Computed values

| compound | space group | experiment | method | ΔEf [eV/atom] |
|---|---|---|---|---|
| BGeLu3 | #221 | - | r²SCAN | -0.5 |
| GaGeMn2Rh4 | #129 | - | r²SCAN | -0.7 |
| Cs2PtTe2 | #71 | - | PBE | -0.8 |
| bismuth sulfochloride (BiSCl) | #62 | formation enthalpy -208 kJ/mol, or -0.717 eV per atom (give or take 0.023, at 298 K, from decomposition pressures) | r²SCAN | -0.8 |
| Al4Ce3Si6 | #164 | - | r²SCAN | -0.5 |
| Zr2C | P-3m1 | - | rev-vdW-DF2 | -0.6 |
| BaRaSe6Ti2 | #31 | - | HSEsol | -1.7 |
| Cl6CsKSr2 | #71 | - | r²SCAN | -2.6 |
| CoNaSi | #129 | - | r²SCAN | -0.2 |
| CoPTi | #62 | - | PBE | -1.2 |
| LiO4V2 | #10 | - | r2SCAN+U | -2.4 |
| BaCaTc2O6 | Pmc21 | - | r²SCAN | -2.4 |
| Li3CuO3 | P42/mnm | - | r²SCAN | -1.3 |
| CrKO6V | #2 | - | r2SCAN+rVV10 | -2.2 |
| Lu12Ni4PdSn | #71 | - | r²SCAN | -0.5 |
| C12N8S2 | C2/m | - | r2SCAN+D4 | 0.4 |